DFT results

Formula  Space group  System  Theory  Remark  Result  measured
Nb2Co  I4/mcm  -  DFT-r2SCAN  -  a-axis lattice constant 6.079 Å; cell parameter along the c axis 4.999 Å; ρ 8.802 g/cm^3; average nearest-neighbor distance 2.569 Å  -
Br6K2LuRb  R3, #146  -  DFT-PBEsol  -  incompressibility 14 GPa  -
GaHf2N  P6_3/mmc, #194  [1-100] axis strained uniaxially by +1%  DFT-r2SCAN  -  atomic volume 15.5 Å³/atom  -
SnCd3SSe3  R3m  at 1.5 GPa  rev-vdW-DF2  -  atomic volume 23.5 Å³/atom  -
NiSn2  Fm-3m, #225  -  DFT-PBEsol  -  atomic volume 19.8 Å³/atom  -
C2CdSSc4  P-6m2, #187  -  DFT-PBEsol  without LO-TO splitting  top zone-centre optical mode 542 1/cm  -
RhSbSr  P6_3/mmc, #194  -  DFT-r2SCAN  -  atomic volume 26.6 Å³/atom  -
F2HLi  P6_3/mmc, #194  -  TM  -  atomic volume 8.1 Å³/atom  -
AlPdRh2  P4/mmm, #123  at the lattice parameters of Rh2CuAl  HISS  -  lowest zone-center optical phonon frequency (negative if imaginary) 86.72 1/cm  -
GdTmIn  P63/mmc  -  DFT-HSE06  -  net magnetic moment μ 2.69 μB per atom  -
CdHg4STe4  Imm2, #44  -  PET-OMat-S (machine-learned potential)  -  incompressibility 35 GPa  -
CaHf2O6Sr  Imm2, #44  -  GW (G₀W₀@PBEsol)  -  computed band gap 5.88 eV  -
La2MgY  P4mm, #99  -  DFT-PBEsol  -  Debye temperature (elastic) 211.0 K  -
Cd2Hg3STe4  Cm, #8  -  N12  -  atomic volume 33.0 Å³/atom  -
AlIn3Se6  R3, #146  ε_biax = -1.5% in the (0001) plane  SevenNet-0 (machine-learned potential)  -  lowest zone-center optical phonon frequency (negative if imaginary) 25.77 1/cm  -
Br4ClIIn2  P1, #1  -  rVV10  -  atomic volume 32.5 Å³/atom  -
InSc2Zr  P4/mmm, #123  +2% biaxial strain in (001), no Poisson relaxation  r²SCAN+D3(BJ)-ATM  -  electronic density of states near the Fermi level (within about 0.2 eV) 0.883 states/eV per atom; average band velocity magnitude at E_F 3.287 10⁵ m/s; elastic strain energy 9.250 meV/atom; ⟨σ_∥⟩ (tension positive) 3.118 GPa  -
Zr8FeNiCo2  P422  -  WC  doubtful: it includes the strain energy of another functional's geometry  ΔE_mix vs. I422 Zr4FeCo and I422 Zr4NiCo 7.364 meV/atom  -
NbO5V  P4/nmm, #129  -  PBEsol+U+D3(BJ)-ATM  -  computed band gap 1.70 eV  -
In4As3Sb  R3m  -0.5% biaxial strain in the (0001) plane  N12  without LO-TO splitting  top zone-centre optical mode 214 1/cm  -
Al3BP4  P-4m2  -  DFT-r2SCAN  -  Debye temperature (elastic) 628.5 K  -
At3La  Cmcm, #63  -  r²SCAN+D3(BJ)  -  a-axis lattice constant 4.497 Å; lattice constant b 14.60 Å; cell parameter along the c axis 10.40 Å; ρ 7.480 g/cm^3; average nearest-neighbor distance 3.341 Å  -
BiLi2Te4Y  P2/m, #10  -  r²SCAN+D3(BJ)+SOC  -  atomic volume 28.7 Å³/atom  -
AgCu2Ir  Pmmm, #47  -  DFT-PBEsol  without LO-TO splitting  top zone-centre optical mode 228 1/cm  -
CoGa2Se4  I-42m, #121  ε_biax = +0.75% in the (001) plane  DFT-HSE06  -  strain along the (001) plane normal -0.706 %  -
Al5AgSe8  F-43m  -  DFT-HSE06  -  atomic volume 21.8 Å³/atom  -
BaSe3  P4/mbm, #127  -  DFT-r2SCAN  -  atomic volume 27.3 Å³/atom  BaSe3 (P-421m): volume 28.15 Å³/atom (diffraction)
CuLi2  I4/mmm, #139  at the lattice parameters of Ag2Cu  HSE12s  -  electronic density of states near the Fermi level (within about 0.2 eV) 0.356 states/eV per atom; average band velocity magnitude at E_F 7.674 10⁵ m/s  -
CaInMg  P4/nmm, #129  -  DFT (LDA)  -  atomic volume 26.2 Å³/atom  -
Rh2TaZr  P4/mmm, #123  -  DFT-r2SCAN  without LO-TO splitting  top zone-centre optical mode 189 1/cm  -
TiAl3-type Ga3Nb  -  +1.6% strain along the [001] axis, no transverse cell relaxation  DFT-r2SCAN  without LO-TO splitting  top zone-centre optical mode 248 1/cm  -
Al2As2Ga2PSb  P2, #3  -  DFT (LDA)  -  ΔE_mix vs. Cmm2 Ga2Al2As3Sb and Cmm2 Ga2Al2P3Sb 2.671 meV/atom; directionally averaged hole effective mass (harmonic mean) 0.155 m0; VRH shear modulus G 42.22 GPa; Hill Young's modulus E_H 105.8 GPa; ω_max(Γ) of the simulation cell 395.7 1/cm; Hill-averaged Poisson ratio 0.253  -